Calculations on HPRa [R3m, No. 160] with r2SCAN yield a static ε_r of 13.9.
Calculations on Al4As4InSb [Imm2, No. 44] (under biaxial strain of +1% in the (001) plane) with PBEsol (remark: doubtful) yield a static ε_r of 13.3.
Calculations on monoclinic LaNbO4 with r2SCAN yield a static ε_r of 23.9. As measured, LaNbO4 (C2/c) has a static permittivity of 19.3 (powder, microwave dielectric measurement).
With PBEsol, we obtain for AlB4N5 [R3m, No. 160] a static ε_r of 8.3.